Q: What does GGA-PBE give for BaCoP (P213)?
A: The volume is 20.9 Å3/atom.

Q: What does r²SCAN give for N2NbZr (R-3m)?
A: The volume is 11.4 Å3/atom.

Task: estimate the GGA-PBE result for Fe3CoB4 (Pm) (-1% uniaxial strain along [001]).
Answer: longest B bond length in the first coordination shell 1.810 Å and average strain perpendicular to the loading direction 0.326 %

Task: estimate the DFT-LDA result for Pt4Zn3Ga3 (P2/m).
Answer: average DOS within approximately ±0.2 eV of the Fermi level 0.373 states/eV per atom

Task: estimate the rigid-ion Morse (force field) result for GeO6Si2 (C2).
Answer: volume 13.7 Å3/atom

Task: estimate the GGA-PBEsol result for gadolinium tantalate (P2/c) (+3% biaxial strain in the (001) plane).
Answer: calculated E_g 3.41 eV

Task: estimate the PET-OMAD-S (machine-learned potential) result for PbCdSSe (R3m).
Answer: formation energy -0.42 eV/atom

Q: What does HSE06@PBE give for an ultrathin sheet of thallium(I) iodide (+0.5% biaxial strain in its plane)?
A: The calculated E_g is 3.35 eV.

Task: estimate the DFT-LDA result for B4GeZn (Pmmm) (at 6 GPa).
Answer: average DOS within approximately ±0.2 eV of the Fermi level 0.186 states/eV per atom

Q: What does PBE0@PBE give for t-hafnia (+2% uniaxial strain along [001])?
A: The calculated direct band gap is 7.277 eV.
Measurements on unstrained HfO2 (monoclinic, P21/c) find a smallest direct gap of 5.61 eV (powder, 300 K, diffuse reflectance).

Q: What does GGA-PBE give for indium(III) arsenate (Cmmm)?
A: The polycrystalline shear modulus in the Voigt-Reuss-Hill approximation is 72.08 GPa, the VRH Young's modulus is 188.4 GPa, the Poisson's ratio (Hill) is 0.307, the longitudinal sound velocity v_l (polycrystalline) is 6.508 km s⁻¹, the shear sound speed (polycrystalline) is 3.436 km s⁻¹ and the Debye temperature Θ_D from the average sound velocity is 506.6 K.

Q: What does DFT-LDA give for gallium sesquisulfide (P61) (at 2 GPa)?
A: The hole effective mass (harmonic mean over directions) is 0.716 m₀.

Q: What does GGA-PBE give for Fe2Ni (P-3m1)?
A: The magnetic moment per atom is 1.96 μ_B/atom.

Task: estimate the GGA-PBEsol result for Ga3AlAs4 (Pm) (+2% biaxial strain in the (001) plane, other dimensions held) (remark: doubtful).
Answer: strain energy per atom 9.602 meV/atom

Q: What does PBE+D3(BJ) give for ZrWSe2Te2 (P3m1)?
A: The ρ is 7.976 g cm⁻³, the average nearest-neighbor distance ⟨d_NN⟩ is 2.676 Å, the cell parameter a is 3.521 Å, the c-axis length is 13.34 Å and the mean Zr-site bond distance (CN = 6) is 2.770 Å.

Task: estimate the DFT-LDA result for Se3TeTi2 (P-3m1) (on the lattice of Hf2Se3Te) (remark: doubtful).
Answer: average DOS within approximately ±0.4 eV of the Fermi level 0.436 states/eV per atom

Q: What does GGA-PBEsol give for Ca2F6Mg2O (Pmmn) (+2% biaxial strain in the (001) plane, other dimensions held)?
A: The conduction-band effective mass is 0.50 m₀.

Q: What does GGA-PBE give for TiZn2 (P63/mmc) (on the lattice of TiMn2)?
A: The average nearest-neighbor distance ⟨d_NN⟩ is 2.479 Å and the mean Zn-site bond distance (CN = 6) is 2.387 Å.

Q: What does PET-OMat-S (machine-learned potential) give for HInO2 (Pmn21) (+3% uniaxial strain along [001], other dimensions held)?
A: The strain energy per atom is 5.225 meV/atom and the uniaxial stress (tension positive) is 5.136 GPa.

Task: estimate the r²SCAN result for Hf2WMo3N6 (P3m1) (+0.8% uniaxial strain along [0001]).
Answer: cell parameter a 2.918 Å, c-axis length 17.31 Å, ρ 11.87 g cm⁻³, average nearest-neighbor distance ⟨d_NN⟩ 2.208 Å, d_min(W–first shell) 2.196 Å and longest W bond length in the first coordination shell 2.205 Å

Task: estimate the rev-vdW-DF2 result for BFO (P4mm) (+1.5% biaxial strain in the (001) plane).
Answer: strain perpendicular to the (001) plane -2.031 %

Q: What does GGA-PBE give for La2FeRh2Zn (Pnma)?
A: The calculated band gap on the k-point mesh, which may exceed the true gap (0 if below 0.1 eV) is 0.00 eV.

Task: estimate the PET-OMat-S (machine-learned potential) result for PdPtSi2 (Pmc21).
Answer: lowest zone-center optical phonon frequency (negative if imaginary) 35.08 cm^-1

Task: estimate the PET-OMAD-S (machine-learned potential) result for C6HfNb3Si2 (P3m1).
Answer: stiffness matrix element C44 32.97 GPa, Poisson's ratio (Hill) 0.356, longitudinal sound velocity v_l (polycrystalline) 6.587 km s⁻¹, shear sound speed (polycrystalline) 3.113 km s⁻¹ and Debye temperature Θ_D from the average sound velocity 442.9 K